Computed values

sodium chromium chloride Na5CrCl8 (space group Cmmm, orthorhombic)
functional: r²SCAN+U+rVV10 shifted to the HSE06 gap
n(0): 1.65
high-frequency dielectric constant: 2.71
n at 589 nm: 1.67
Δn (long-wavelength limit): 0.011
optical birefringence at 589 nm: 0.013
Abbe no.: 32

dipotassium nickel tetrafluoride (space group I4/mmm, tetragonal)
functional: r²SCAN+U shifted to the HSE06 gap
n(0): 1.46
high-frequency dielectric constant: 2.14
n at 589 nm: 1.47
Δn (long-wavelength limit): 0.003
optical birefringence at 589 nm: 0.004
Abbe no.: 77
experimental value: refractive index = 1.432 (powder, at 589 nm, grain immersion in white light)